DFT results

We ran DFT-r2SCAN on tetragonal NbAs in I4_1md, #109 and found that its calculated Eg is 0.0 eV. Measurements on it find a band gap of 0 eV (metallic, no gap).
When Al2TeS4 in I4/m (temperature: 300) is calculated with Boltzmann equation in r2SCAN+rVV10, the r²SCAN+rVV10 κl,avg at T = 300 K is 7.5 W/(m K), the minimum principal component of κph(300 K) from the BTE at the r²SCAN level is 6.44 W/(m K), the κL anisotropy (max/min) at 300 K from the r²SCAN phonon BTE is 1.49, the mean phonon Γ/ω at 300 K (r2SCAN BTE) is 1.51 % and the ratio of coherence conductivity κc to total lattice thermal conductivity κL at 300 K (BTE with the r2SCAN functional) is 1.69 %.
We ran DFT-HSE06 on tetragonal GaSbO4 in I4_1md, #109 and found that its calculated smallest direct band-gap energy Eg,dir is 2.84 eV and its calculated band gap with SOC is 2.84 eV.
When tetragonal PtZn4 in I4/m, #87 is calculated with DFT-r2SCAN, the enthalpy of formation is -0.3 eV per atom.
We ran a learned potential, on a structure that the potential relaxed and DFT didn't on monoclinic Sc2PdSi3 in P2_1/m, #11 and found that its V_MLIP (MLIP-relaxed geometry, not DFT-relaxed) is 15.93 Å³ per atom, its MLIP formation energy (MLIP-relaxed structure, no DFT relaxation) is -0.739 eV per atom and its MLP-predicted formation energy with respect to competing phases for a structure relaxed by the MLP only, without DFT is 70 meV/atom.
We ran DFT-PBEsol on monoclinic Pr2MgNiO6 in P2_1/c, #14 and found that its enthalpy of formation is -2.5 eV per atom.
When trigonal HfGe2N4 in P-3m1, #164 is calculated with r2SCAN+rVV10, the bulk modulus B0 is 122 GPa.
When AuAlO2 in P42/mmc is calculated with r2SCAN+rVV10, the bulk modulus B0 is 139 GPa.